Simulation summary

Compound	Space group	Functional	Formation enthalpy [eV/atom]	measured
Sc5Si3	P63/mcm	PET-MAD (a learned potential that was trained on r²SCAN), at its own relaxed structure and not DFT's	-0.83	formation enthalpy = -719.1 kJ/mol (solute-solvent drop calorimetry at 1473 K)
rock salt NY	Fm-3m	HSE06	-1.81	formation enthalpy = -71 kcal/mol (298 K)